RhPbRbF6 (F-43m) by GW (G₀W₀@r2SCAN) => calculated energy band gap 4.11 eV
C4H10Cl2N10Zn (C2/c), at 8 GPa by HISS (remark: doubtful) => me* 3.91 m_0
C16H22Br6F2N2Pb (P-1) by rVV10 (remark: without LO-TO splitting) => maximum zone-center phonon frequency (no LO-TO splitting) 3178 cm-1
GaIn5P3Sb3 (P3m1), -1.2% uniaxial strain along [0001] by r²SCAN => average transverse strain 0.273 %
K2VBr6 (Fm-3m), spins alternating (111) planes by GGA-PBEsol => D(E) averaged from about 0.4 eV below to about 0.4 eV above EF 0.460 states/eV per atom, maximum site-projected spin moment 1.044 μ_B, energy relative to the ferromagnetically initialized configuration 26.24 meV per V atom
SrSbVO5 (P-1) by GGA-PBEsol => average volume per atom 15.4 A^3/atom
MoNbS4 (R3m) by GFN1-xTB (tight binding) => D(E) averaged from about 0.2 eV below to about 0.2 eV above EF 0.740 states/eV per atom
zinc-blende aluminum arsenide (F-43m), -2% biaxial strain in the (001) plane by DFT-LDA => calculated Eg (direct) 1.850 eV; vs observed: unstrained AlAs (F-43m): smallest direct gap = 3.02 eV
L12 Pt3Co, +1% uniaxial strain along [001], other dimensions held by LDA+SOC => net magnetic moment μ 0.64 μB per atom; vs observed: unstrained Co0.25Pt0.75 (Pm-3m): saturation moment per atom = 0.61 μB
Al2VTi3N2 (P3m1) by TASK => D(E) averaged from about 0.4 eV below to about 0.4 eV above EF 0.458 states/eV per atom
CuCo4Ta (F-43m), +4.5% biaxial strain in the (001) plane by r²SCAN => net magnetic moment μ 0.92 μB per atom
PdLa4O7 (C2/m), -1% uniaxial strain along [001] by HSE => calculated energy band gap 2.22 eV
CdCa2Te3 (Immm) by r²SCAN (remark: without LO-TO splitting) => maximum zone-center phonon frequency (no LO-TO splitting) 179 cm-1
Sn2Ir (Fm-3m), +0.75% biaxial strain in the (110) plane by PET-MAD-S 1.6 (machine-learned potential) => E_strained − E_unstrained 1.070 meV per atom, half-trace of the in-plane stress tensor (compression negative) 1.041 GPa
ordered Sn0.5Ge0.5Pb2 (P-3m1) by BLYP => D(E) averaged from about 0.4 eV below to about 0.4 eV above EF 0.298 states/eV per atom
Au5Co (Cmmm), spins ferromagnetic by N12 => D(E) averaged from about 0.4 eV below to about 0.4 eV above EF 0.727 states/eV per atom, spin polarisation in the vicinity of the Fermi level -60.30 %, maximum site-projected spin moment 1.587 μ_B
AlGa3PAs3 (Pmm2), -1.5% uniaxial strain along [100] by GGA-PBEsol => calculated Eg (direct) 0.934 eV
NbTi2KO6 (C2/m) by r²SCAN => average volume per atom 12.9 A^3/atom
GdGaO3 (gadolinium orthogallate) (Pm-3m), on the lattice of LaGaO3 by r²SCAN => net magnetic moment μ 1.40 μB per atom
Fe2Co5 (R-3m) by GGA-PBEsol => net magnetic moment μ 1.66 μB per atom
GaZr4B (P4/mcc), at 5 GPa by GGA-PBEsol => average volume per atom 17.2 A^3/atom
Y2Ti6N (P-3m1), on the lattice of Ti6In2N by r2SCAN+SOC (remark: doubtful: the average over energy may be far from the value at the Fermi level itself, and can even change the other way) => D(E) averaged from about 0.2 eV below to about 0.2 eV above EF 0.947 states/eV per atom
GaKGeO4 (I-4), -3% uniaxial strain along [110], other dimensions held by HSE => calculated Eg (direct) 3.934 eV
Al2CuNi (P4/mmm), -1% biaxial strain in the (001) plane by WC => D(E) averaged from about 0.2 eV below to about 0.2 eV above EF 0.227 states/eV per atom, mean Fermi speed 8.975 10⁵ m/s